HSE06@PBE predicts that SnZrPb2O6 [R3m] (7.5 GPa) has a computed lowest direct band-gap energy E_dir of 4.033 eV.
SCAN gives V3W2C5 [I-4m2] a near-Fermi-level density of states (DOS, window half-width ≈ 0.2 eV) of 0.605 states/eV per atom.
LDA+U gives Mn2SrBaO6 [P-6m2] (under uniaxial strain of +1.2% in the [1-100] direction) (remark: not the ground state) a computed band gap of 1.54 eV.
DFT (PBEsol) gives NiCoIn [P3m1] an E_form of 0.06 eV per atom.
DFT (PBE) predicts that α-NaS ((0001) in-plane biaxial strain of -1%) has an effective mass of electrons of 0.38 m_e.
r2SCAN meta-GGA predicts that AgNa5Te3 [P-62m] has a computed lowest direct band-gap energy E_dir of 1.224 eV.
r2SCAN meta-GGA predicts that a 2D slab of Zr4SSe7 (biaxial strain ε∥ = +3%) has a strain energy Es of 18.93 meV per atom and a mean normal membrane stress (tension positive) of 2.282 N/m.
DFT (PBE) gives Ga3Mn14Tb2C2 [P-1] an E_form of -0.13 eV per atom.
PW91 predicts that Al3GaN4 [P3m1] ((0001) in-plane biaxial strain of +3%) has an effective mass of electrons of 0.24 m_e.
GW (G0W0@PBE) gives zinc-blende SiGe a computed lowest direct band-gap energy E_dir of 2.570 eV.
DFT (PBE) predicts that MgZn3O4 [P3m1] has an E_form of -1.80 eV per atom.
DFT-LDA gives Al2GaN3 [P3m1] ((10-10) in-plane biaxial strain of +1.5%) a computed band gap of 2.76 eV. When Al2GaN3 (alloy, P63mc) is measured, the band gap is 4.87 eV (film, optical transmittance and reflectance).
DFT (PBEsol) gives Mg3PH3 [Pm-3m] an effective mass of electrons of 0.28 m_e.
PET-OMat-S (machine-learned potential) gives Li3VNi3O8 [R-3m] a lowest optical-branch frequency at the BZ center (negative for an imaginary mode) of -201.6 1/cm.
r2SCAN meta-GGA predicts that Ti3Pb2BaO9 [Cmmm] has an E_form of -2.86 eV per atom.
DFT (PBE) predicts that AlYO3 [R-3c] ((0001) in-plane biaxial strain of +2.25%) has a lowest optical-branch frequency at the BZ center (negative for an imaginary mode) of 65.56 1/cm.
DFT-LDA predicts that Co3PtSi8 [C2/m] has a near-Fermi-level density of states (DOS, window half-width ≈ 0.4 eV) of 0.288 states/eV per atom.
TPSS gives WHfO5 [Pmn21] (16 GPa) a mean atomic volume of 13.4 Å3/atom.
DFT (PBEsol) predicts that CoIrMn2 [C2/m] (+3% (001) biaxial strain, out-of-plane dimension fixed) (remark: not the ground state) has a mean nearest-neighbor separation of 2.487 Å, a distance from manganese to the closest atom in its first coordination shell of 2.444 Å and a longest center-to-vertex distance in the Mn coordination polyhedron of 2.637 Å.
DFT (PBEsol) predicts that AlSc2YN4 [C2/m] (remark: doubtful: the gap is so narrow that the bands may be inverted) has an effective mass of electrons of 0.26 m_e.
PET-OMAD-S (machine-learned potential) predicts that MoTi [Cmmm] has a bulk modulus B of 170 GPa.
HSE06@PBE predicts that rock-salt BaS [Fm-3m] has a computed band gap of 3.06 eV. Measurements on it find a band gap of 3.8 eV (rock salt).
DFT (PBEsol) gives TiHfO4 [F-43m] (+1% biaxial strain in the (001) plane) a strain energy Es of 0.967 meV per atom and an average of the two in-plane principal stresses (tension taken as positive) of 0.585 GPa.
DFT (PBE) gives MoWN2 [P3m1] ((0001) in-plane biaxial strain of +2.4%) a strain perpendicular to the (0001) plane of -1.940 %.
DFT (PBEsol) predicts that GaAlB2N4 [Amm2] (+2% uniaxial deformation along [001], cell otherwise fixed) has a lowest optical-branch frequency at the BZ center (negative for an imaginary mode) of 192.6 1/cm, a mean electronic dielectric constant ε∞ of 5.232 and a long-wavelength index of refraction (isotropic average) of 2.288.
DFT-LDA gives Sn3SiO8 [R-3] (under uniaxial strain of +3% in the [11-20] direction) (remark: doubtful) a hole eff. mass (directional harmonic avg.) of 2.084 m_e.
DFT (PBEsol) predicts that ω-Ta [P6/mmm] has a mean atomic volume of 18.0 Å3/atom. Experiment gives Ta (P-421m) a volume of 18.44 Å³/atom (295 K, diffraction).
DFT (PBEsol) predicts that Zn3Mn2VTi2 [Amm2] ((001) in-plane biaxial strain of +2%) (remark: doubtful) has a near-Fermi-level density of states (DOS, window half-width ≈ 0.2 eV) of 0.732 states/eV per atom, a spin polarization near the Fermi level of 22.66 %, a maximum atom-resolved spin moment of 2.307 μ_B, a strain energy Es of 2.803 meV per atom and an average of the two in-plane principal stresses (tension taken as positive) of 1.815 GPa.
PBE+U gives GaEu3Na3As4 [P63mc] an E_form of -0.83 eV per atom.
r2SCAN meta-GGA predicts that TaAlO4 [I41/amd] has a mean atomic volume of 10.6 Å3/atom. When TaAlO4 (C2/m) is measured, the volume is 11.73 Å³/atom (diffraction).
DFT (PBE) gives cubic TaC a density ρ of 14.27 g/cc, a mean nearest-neighbor separation of 2.239 Å, an a-axis length of 4.479 Å and a mean bond length between the Ta site and its 6 nearest neighbours of 2.239 Å. When TaC (Fm-3m) is measured, the density is 14.5 g/cm³ (cubic, 293 K) and a = 4.454 Å (NaCl type, powder, 300 K, X-ray diffraction).
PET-OMAD-S+D3(BJ) (machine-learned potential) predicts that moissanite-6H (SiC) ((0001) in-plane biaxial strain of +4.5%) has a strain energy Es of 68.44 meV per atom and an average of the two in-plane principal stresses (tension taken as positive) of 21.95 GPa.